DFT results

| crystal | space group | system | expt. | method | remark | result |
|---|---|---|---|---|---|---|
| SnZnS2 | P-6m2 | - | - | DFT (LDA) | - | hole effective mass (harmonic mean over directions) 1.039 m0 |
| ordered PbHf0.5Ti0.5O3 | I4/m | - | - | MACE-MPA-0 (machine-learned potential) | - | V/N 13 Å³/atom |
| Al4AsSb3 | R3m | +3% biaxial strain in the (0001) plane, other dimensions held | - | PET-OMat-S+D3(BJ) (machine-learned potential) | - | E_strain 19.99 meV atom⁻¹; mean in-plane normal stress in the tension-positive convention 3.627 GPa |
| Hg2ClI | I4mm | +3% uniaxial strain along [110], other dimensions held | - | rev-vdW-DF2 | without LO-TO splitting | highest Γ-point phonon frequency 232 1/cm |
| Mg2ZnO3 | P-3m1 | - | - | DFT (LDA) | without LO-TO splitting | highest Γ-point phonon frequency 634 1/cm |
| ordered Ge1.5Si1.5N4 | P31c | (0001) in-plane biaxial strain of +1% | - | MACE-MPA-0 (machine-learned potential) | - | V/N 12 Å³/atom |
| hcp Cd | - | (0001) in-plane biaxial strain of -4.5% | - | AM05 | without LO-TO splitting | highest Γ-point phonon frequency 98 1/cm |
| PtVGeSi | Pm | (001) in-plane biaxial strain of +1.5% | - | PET-OMat-S (machine-learned potential) | - | V/N 16 Å³/atom |
| CoPd | R-3m | under an applied pressure of 1.5 GPa | CoPd (Fm-3m) at ambient pressure: saturation moment per atom 1.16 μB (extrapolated to 0 K and infinite field, magnetic induction) | DFT-r2SCAN | - | net magnetization 1.1 Bohr magnetons per atom |
| In2CuSn | Fm-3m | - | - | MACE-MPA-0 (machine-learned potential) | - | formation energy from the elements 0.2 eV/atom |
| Mg2TiSiO6 | Cm | - | - | mBJ | - | conduction-band effective mass 2.03 m0 |
| layered LiCoO2 | R-3m | +4.5% uniaxial strain along [0001], other dimensions held | - | SevenNet-0 (machine-learned potential) | - | E_strain 6.434 meV atom⁻¹; σ (uniaxial, tension positive) 5.725 GPa |
| Ti2N2O | Cmc21 | - | - | DFT-PBEsol | - | unit-cell parameter a 10.03 Å; lattice constant b 5.983 Å; length of lattice vector c 5.427 Å; crystal density 2.849 g/cm^3; average nearest-neighbor distance 1.845 Å |
| Ti2MoPtSi4 | Pm | at 4 GPa | - | DFT (LDA) | - | theoretical band-gap energy 0.0 eV |
| MoS2 | - | sheet | - | DFT (LDA) | - | conduction band minimum below the vacuum level 4.2 eV |
| FeNbO2S2 | Pm | under an applied pressure of 8 GPa | - | TPSS | - | density of states within about 0.2 eV of the Fermi energy 0.149 states/eV per atom; near-EF spin polarization -97.58 %; maximum local spin moment 0.912 μ_B |
| ordered W0.5Mo0.5S1.75Se0.25 | Pm | (001) in-plane biaxial strain of -1.5% | - | PBE+D3(BJ) | - | unit-cell parameter a 5.407 Å; lattice constant b 3.122 Å; length of lattice vector c 12.36 Å; crystal density 6.941 g/cm^3; average nearest-neighbor distance 2.403 Å; min. Se–1NN distance 2.510 Å |
| La2Ti2O7 pyrochlore | - | - | La2Ti2O7 (P21): density 5.6 g/cm³ | DFT-PBEsol | - | crystal density 5.781 g/cm^3; average nearest-neighbor distance 2.055 Å; unit-cell parameter a 10.37 Å; mean bond length between the Ti site and its 6 nearest neighbours 1.983 Å |
| W2MoS9 | Cmmm | at 0.5 GPa | - | GFN1-xTB (tight binding) | - | V/N 27 Å³/atom |
| rutile HfO2 | P42/mnm | - | HfO2 (P21/c): volume 11.53 Å³/atom (diffraction) | DFT-PBE | - | V/N 13 Å³/atom |
| Mg4N | Pm-3m | - | - | revPBE | - | V/N 18 Å³/atom |
| ordered Mg0.5Hg0.5O | P3m1 | - | - | HSEsol | - | theoretical band-gap energy 0.9 eV |
| KMgH3 | Pm-3m | +0.75% biaxial strain in the (001) plane | - | DFT-r2SCAN | - | minimum optical phonon frequency ω_min at the Γ point (imaginary modes negative) 191.2 1/cm |
| In4AlGaTe6 | - | sheet | - | DFT-PBEsol | - | theoretical band-gap energy 1.6 eV |
| Li4TaIr3O8 | R-3m | - | - | vdW-DF2 | - | V/N 11 Å³/atom |
| ZrPdSe4 | P2/m | lattice parameters set to ZrPdTe4 values | - | WC | doubtful | density of states within about 0.2 eV of the Fermi energy 0.280 states/eV per atom |
| MnCoB2 | Pmn21 | ε_[001] = +1.2%, uniaxial | - | DFT-PBE | - | V/N 8 Å³/atom |
| ordered In0.5Ga0.5AlO3 | R3 | (0001) in-plane biaxial strain of +2.4% | - | WC | - | theoretical minimum vertical band gap 2.607 eV |
| Hf2WPtSi4 | Pm | - | - | PET-OMat-S (machine-learned potential) | - | formation energy from the elements -0.5 eV/atom |
| ordered In0.75Ga0.25Te | I422 | (110) in-plane biaxial strain of +1.5% | - | HSEsol | - | theoretical band-gap energy 0.5 eV |
| CdSeMoO6 | - | sheet, biaxially strained in plane by +1% | - | HSE06@PBE | - | theoretical minimum vertical band gap 5.070 eV |
| NbW2IrO8 | Cmmm | +1.12% shear strain between [100] and [010] | - | DFT-PBE | - | E_strain 0.261 meV atom⁻¹; shearing stress (τ) 0.489 GPa |